First-principles data

formula  symmetry  system  functional  remark  result  measured
MnF3  #15  up-up-down-down antiferromagnetic order  HSE  -  highest spin magnetic moment among all atomic sites 3.756 Bohr magnetons  MnF3 (monoclinic, C2/c): ordered moment 4 μB (for Mn, neutron diffraction)
NiAl2S4  #12  -  LDA  -  highest spin magnetic moment among all atomic sites 0.724 Bohr magnetons  -
Th3P4-type Sm3S4  -  keeping the La3S4 lattice  GGA-PBEsol  -  highest spin magnetic moment among all atomic sites 5.387 Bohr magnetons  -
V2Re2S3Te5  P3m1  on the lattice of Mo2Re2S3Te5  r2SCAN+rVV10  doubtful  highest spin magnetic moment among all atomic sites 1.103 Bohr magnetons  -
ScFeO3  #99  -  r2SCAN0  -  highest spin magnetic moment among all atomic sites 4.155 Bohr magnetons; median photon energy of the optical transitions 9.858 eV  ScFeO3 (R3c): ordered moment 3.71 μB (for Fe, roughly, at 5 K)
V2MoO6  P-31m  +3.6% biaxial strain in the (0001) plane, other dimensions held  HSE  -  highest spin magnetic moment among all atomic sites 1.706 Bohr magnetons  -
MnRuPt6  Fm-3m  -  r²SCAN  -  highest spin magnetic moment among all atomic sites 4.146 Bohr magnetons  -
Ba2VO3  #12  keeping the Sr2VO3 lattice  AM05  -  highest spin magnetic moment among all atomic sites 2.061 Bohr magnetons  -
Ba2NbMoO6  Fm-3m  at 10 GPa  vdW-DF2  not the ground state; doubtful  highest spin magnetic moment among all atomic sites 0.266 Bohr magnetons  -
TiVO4  #31  keeping the VWO4 lattice  HISS  -  highest spin magnetic moment among all atomic sites 0.882 Bohr magnetons  -
Tl2VI5Br  I4mm  on the lattice of Cs2VI5Br  r²SCAN  -  highest spin magnetic moment among all atomic sites 1.261 Bohr magnetons  -
CrPt2In  #123  (001) biaxial strain, ε = +2.4%  HSE  doubtful: the run may have ended in a false, metastable or unconverged electronic or spin state  highest spin magnetic moment among all atomic sites 3.797 Bohr magnetons  -
Rb2RuI6  #225  -  r²SCAN  -  highest spin magnetic moment among all atomic sites 1.449 Bohr magnetons  -
InMnVF6  P312  -1.2% uniaxial strain along [11-20]  GGA-PBEsol  -  highest spin magnetic moment among all atomic sites 4.126 Bohr magnetons; strain energy -0.332 meV/atom; axial stress under uniaxial loading (tensile positive) -0.246 GPa  -
TiFeNiAl  #216  -  GGA-PBEsol  doubtful  highest spin magnetic moment among all atomic sites 0.104 Bohr magnetons  -
PdFe2Te4  C2/m  spins up-up-down-down  SOGGA11  -  highest spin magnetic moment among all atomic sites 0.791 Bohr magnetons; relative energy ΔE (FM start = 0) 25.03 meV per Fe atom  -
NpCl3  #176  -  HSE  -  highest spin magnetic moment among all atomic sites 3.947 Bohr magnetons  -
Li2MnCl4  #82  all spins aligned parallel  HSE  -  highest spin magnetic moment among all atomic sites 4.511 Bohr magnetons  -
Co2Zn2Ni3  #160  -  GGA-PBEsol  -  highest spin magnetic moment among all atomic sites 1.694 Bohr magnetons  -
BaSrScRuO6  #216  -  r2SCAN+rVV10  not the ground state  highest spin magnetic moment among all atomic sites 1.742 Bohr magnetons  -
Ba3NiNb2O9  #164  -2.25% uniaxial deformation along [11-20]  LDA+U  -  highest spin magnetic moment among all atomic sites 1.708 Bohr magnetons  unstrained Ba3NiNb2O9 (P-3m1): ordered moment 1.81 μB (for Ni, 2 K, neutron powder diffraction)
glaserite-type K3ErV2O8  #164  -  HSE  -  highest spin magnetic moment among all atomic sites 2.956 Bohr magnetons  -
UWB4  #65  (001) biaxial strain, ε = +1%  r²SCAN  doubtful  highest spin magnetic moment among all atomic sites 1.802 Bohr magnetons; strain energy 2.997 meV/atom; average in-plane stress (σ_xx + σ_yy)/2 (tensile > 0) 4.691 GPa  -
K2RuCl6  P-3m1  -  GGA-PBEsol  doubtful: two programs disagree under PBEsol  highest spin magnetic moment among all atomic sites 1.351 Bohr magnetons  -
CrAg3Te4  P-43m  -  HSE  -  highest spin magnetic moment among all atomic sites 3.224 Bohr magnetons  -
rutile CrO2  -  -  HSE  not the ground state  highest spin magnetic moment among all atomic sites 1.872 Bohr magnetons  -
RbErS2  #166  +2% uniaxial deformation along [1-100]  GGA-PBEsol  -  highest spin magnetic moment among all atomic sites 2.750 Bohr magnetons; strain energy -29.20 meV/atom; axial stress under uniaxial loading (tensile positive) 1.355 GPa  -
K2V6O13  C2/m  -  r²SCAN  -  highest spin magnetic moment among all atomic sites 1.220 Bohr magnetons  -
MgVO3  Cmcm  -2% biaxial strain in the (010) plane  GGA-PBEsol  -  highest spin magnetic moment among all atomic sites 0.989 Bohr magnetons; median photon energy of the optical transitions 6.516 eV; strain energy 7.302 meV/atom; average in-plane stress (σ_xx + σ_yy)/2 (tensile > 0) -4.060 GPa  -
NaCrHfTe4  #8  ferromagnetic (010) sheets with alternating magnetization  r2SCAN+rVV10  -  highest spin magnetic moment among all atomic sites 3.293 Bohr magnetons  -
TiAlO3  #148  (0001) biaxial strain, ε = +0.5%  HSE  -  highest spin magnetic moment among all atomic sites 0.861 Bohr magnetons  -
TlCrO2Cl2  #25  ferromagnetic order  HSE  -  highest spin magnetic moment among all atomic sites 2.672 Bohr magnetons  -